Crystal, Symmetry, System, experimental value, Method, Remark, Result
BaSiN2, Cmce, -, "a = 5.605, b = 11.361, c = 7.585 Å (150 K, diffraction, on the paper's own axes)", HSE, -, a-axis length 5.600 Å; b-axis length 11.43 Å; unit-cell parameter c 7.570 Å; density 5.302 g/cc; mean nearest-neighbor separation 1.999 Å
cubic V₆CuAu, Pm-3, -, -, optB88-vdW, doubtful, magnetic moment 0.21 Bohr magnetons per atom
hexagonal PdO₂, P6₃mc, +0.5% biaxial strain parallel to (0001), -, r2SCAN+D3(BJ), -, strain energy Es 0.624 meV per atom; mean biaxial stress (tension positive) 1.888 GPa
monoclinic Cu₂AlGaSe₂Te₂, C2, -, -, HSEsol+SOC, -, CBM effective mass 0.14 m0
tetragonal Zn₂GeSiP₄, I-4, -, -, PET-OMAD-S+D3(BJ) (machine-learned potential), without LO-TO splitting, maximum zone-center phonon frequency (no LO-TO splitting) 480 cm⁻¹
zincblende ZnS, F-43m, +2% biaxial strain parallel to (110), "unstrained ZnS (sphalerite, F-43m): band gap = 3.6 eV (at Γ)", HSE, -, calculated Eg 3.13 eV
orthorhombic Ta₂HfAl₉, Fmmm, -, -, GGA-PBEsol, -, electrical resistivity at 300 K 21.4 μΩ·cm
rhombohedral NaPbSeCl, R3m, -, -, DFT-LDA, -, orientationally averaged effective hole mass (harmonic average) 0.750 m0
rhombohedral ZrTiNSe, R3m, -, -, GGA-PBEsol, -, lowest q = 0 optical phonon frequency ν_opt (minus sign if imaginary) 178.2 cm⁻¹; ab-plane electron-phonon resistivity at 300 K 28.79 μΩ·cm; phonon resistivity ρph parallel to c at T = 300 K 33.60 μΩ·cm; electron-phonon coupling constant λ 0.571; electron mean free path at 300 K 4.126 nm
tetragonal Cs₂SeI₄, I4/mmm, +3% biaxial strain parallel to (001), -, r²SCAN, -, strain energy Es 3.275 meV per atom; mean biaxial stress (tension positive) 0.306 GPa
monoclinic GeBrI, C2/m, -, -, DFT-LDA, -, calculated Eg 1.89 eV
orthorhombic ScIn₂AlN₄, Amm2, at a pressure of 10 GPa, -, PBEsol on HSE06 bands + spin-orbit coupling, -, directionally averaged electron mobility at 300 K 801.0 cm2/V·s; direction-averaged hole drift mobility at 300 K 16.84 cm2/V·s
orthorhombic Ga₂S₂BrI, Pmm2, -, -, DFT-LDA, -, atomic volume 23.7 Å³ per atom
spinel CdIn₂O₄, Fd-3m, +2.4% biaxial strain parallel to (111), -, MACE-MPA-0 (machine-learned potential), without LO-TO splitting, maximum zone-center phonon frequency (no LO-TO splitting) 548 cm⁻¹
hexagonal AlZr₆Sn, P-6m2, -, -, r²SCAN, -, E_f -0.35 eV atom⁻¹
orthorhombic BaMgSe₂, Cmcm, same cell size and shape as BaMgS₂, -, evGW0@r2SCAN, -, calculated smallest direct gap 3.103 eV